DFT (PBEsol) run on tetragonal NSb₂Sr₄ (space group I4/mmm) finished: density of states N(E) averaged over approximately EF ± 0.2 eV = 0.637 states/eV per atom, arithmetic mean of the Voigt and Reuss shear moduli = 21.34 GPa, E_Hill = 54.73 GPa, elastic modulus C11 = 73.70 GPa, elastic modulus C12 = 23.79 GPa, elastic modulus C13 = 26.01 GPa
DFT (PBEsol) run on trigonal HfN₄NbTa₂ (space group P3m1), (11-20)-oriented surface, 7.5 Å film finished: density of states N(E) averaged over approximately EF ± 0.2 eV = 0.608 states/eV per atom
DFT (PBEsol) run on MnAu5Cu (space group P4/mmm), neutral Cu vacancy, 28-atom cell finished: density of states N(E) averaged over approximately EF ± 0.4 eV = 0.314 states/eV per atom, spin polarization around the Fermi energy = -16.03 %, net spin magnetic moment per cell = 18.68 Bohr magnetons, largest atomic spin magnetic moment = 4.239 Bohr magnetons
HSE06 hybrid DFT run on BaLaNi2As2 (space group P-3m1), (11-20) surface, 6.2 Å film finished: density of states N(E) averaged over approximately EF ± 0.2 eV = 0.653 states/eV per atom
HSE06 hybrid DFT run on rhombohedral HgO₃Pb (space group R-3), neutral mercury-site vacancy, 40-atom cell (remark: doubtful: the moment doesn't fit the electron count, so bands are partly filled on this k-mesh) finished: calculated occupied-unoccupied gap = 0.000 eV, net spin magnetic moment per cell = 2.249 Bohr magnetons, largest atomic spin magnetic moment = 0.237 Bohr magnetons
HSE06 hybrid DFT run on trigonal Li₂N₂U (space group P-3m1) (remark: doubtful) finished: calculated electronic band gap = 1.3 eV
DFT (PBEsol) run on tetragonal Ba₈La (space group I4/mmm) finished: bulk modulus B0 = 9 GPa
r2SCAN+D3(BJ)-ATM run on fluorite-type In₂Pt, vanadium substitutional on platinum, 1 in 8 finished: energy of substitution = 3.1 eV
r2SCAN meta-GGA run on orthorhombic CdF₈H₄Sr (space group F222) finished: ΔEf = -2.4 eV atom⁻¹
HSEsol run on tetragonal Al₃Ru (space group P4₂/mnm), (100)-oriented surface, 9.7 Å film finished: work function φ = 4.1 eV
DFT (PBEsol) run on monoclinic AlAuS₂ (space group C2/c), (001)-oriented surface, 14.6 Å film finished: surface formation energy = 0.4 J m⁻²
rev-vdW-DF2 run on orthorhombic MgMoO₆Te (space group P2₁2₁2) finished: average volume per atom = 13 Å³ per atom [experimental value: volume 13.12 Å³/atom (296 K, diffraction)]
r2SCAN meta-GGA run on ferroelectric H₂O₄PRb (space group Fdd2), neutral rubidium-site vacancy, 32-atom cell, from the pure elements finished: formation energy = 5.9 eV
MACE-MPA-0 (machine-learned potential) run on Ti3CN2 (space group P4/nmm) finished: bulk modulus B0 = 264 GPa
HSE06 hybrid DFT run on rhombohedral Al₈Hf₃Ti (space group R3m), scandium substitutional on titanium, 1 in 4 finished: energy of substitution = -0.4 eV
PET-OMAD-S (machine-learned potential) run on orthorhombic AgCu₆ (space group Immm), (110)-oriented surface, 4.2 Å film finished: surface formation energy = 1.5 J m⁻²